Calculated properties

trigonal CdSnTeO6 (space group P312); MACE-MPA-0 (machine-learned potential) (remark: without LO-TO splitting); highest-frequency Γ mode without LO–TO splitting: 641 cm-1
cubic intermetallic VRu2Mg (space group Fm-3m), at 10 GPa; DFT (r2SCAN); lattice parameter along the a axis: 5.954 Å; ρ: 8.730 g/cm3; average nearest-neighbor distance ⟨d_NN⟩: 2.578 Å; ⟨d⟩ from the Mg site to its 8 NNs: 2.578 Å
tetragonal TiSi3C4 (space group P-4m2), at 8 GPa; DFT (r2SCAN) (remark: without LO-TO splitting); highest-frequency Γ mode without LO–TO splitting: 906 cm-1
cubic intermetallic TiNi2 (space group Fd-3m), +0.8% uniaxial strain along [001]; hybrid DFT (HSE06); calculated band gap: 0.00 eV
tetragonal scandium aluminum antimonide ScAl4Sb5 (space group I-4); DFT (r2SCAN); calculated direct band gap: 1.669 eV
HfSnS3Se (space group Pm), on the lattice of TiSnS3Se; HSE06+D3(BJ); calculated band gap: 0.42 eV
hexagonal barium gold oxide BaAuO2 (space group P63/mmc); MACE-MPA-0 (machine-learned potential); Hill shear modulus: 12.77 GPa; aggregate Young's modulus Y (VRH): 34.71 GPa; second-order elastic constant C11: 56.84 GPa; second-order elastic constant C12: 24.51 GPa; second-order elastic constant C13: 31.52 GPa; second-order elastic constant C33: 96.32 GPa
white tin (Sn), +1% uniaxial strain along [001], other dimensions held; DFT (LDA) (remark: without LO-TO splitting); highest-frequency Γ mode without LO–TO splitting: 129 cm-1 [experiment: unstrained Sn (beta-Sn, body-centred tetragonal, I41/amd): highest zone-centre phonon = 125.1 cm⁻¹ (300 K, Raman scattering)]
tetragonal intermetallic IrRh3 (space group I4/mmm); HISS; average volume per atom: 13.5 Å³/atom
triclinic Zn2Cd2SSe2Te (space group P1); TPSSh; calculated band gap: 1.71 eV
monoclinic Ta2W2Se6TeS (space group Cm); BEEF-vdW; density of electronic states g(E) within roughly 0.4 eV on either side of the Fermi level: 0.502 states/eV per atom
cubic intermetallic Pt3Al (space group Fm-3m); rev-vdW-DF2 (remark: without LO-TO splitting); highest-frequency Γ mode without LO–TO splitting: 203 cm-1